DFT results

C4H6 in #12, -2.25% biaxial strain in the (001) plane; HSE06+D3(BJ); calculated band gap 6.05 eV
BaLa5Se8 in #82; HSE06 hybrid DFT; calculated band gap 0.00 eV
Cs2InCl5 in #123, -1% uniaxial strain along [100]; DFT (PBEsol); calculated band gap 2.87 eV
ordered TiPtSi0.5Ge0.5 in #11, at 8 GPa; HSE06 hybrid DFT; calculated band gap 0.00 eV
Mg2PbHg4Se7 in #160, at 2 GPa; r2SCAN meta-GGA; calculated band gap 0.26 eV
Ba4Se3 in C2/m, on the lattice of Sr4Se3; HSE06 hybrid DFT; calculated band gap 0.00 eV
N in P63/mmc; evGW@r2SCAN; calculated band gap 15.15 eV [measured: N2 (Pa-3): optical gap 8.5 eV (film, 6 K, VUV absorption)]
CaSbO3 in R-3; vdW-DF2; calculated band gap 1.20 eV
HfPtO4 in #65, started as Cmmm; DFT-LDA; calculated band gap 0.41 eV
Nb2SbO7F in #65, +3% biaxial strain in the (001) plane, other dimensions held; HSE06 hybrid DFT; calculated band gap 2.62 eV
Cs3NaTe4 in Immm, -0.8% uniaxial strain along [001]; HSE06 hybrid DFT; calculated band gap 1.07 eV
PuIn2 in #65; optB86b-vdW (remark: not the ground state); calculated band gap 0.00 eV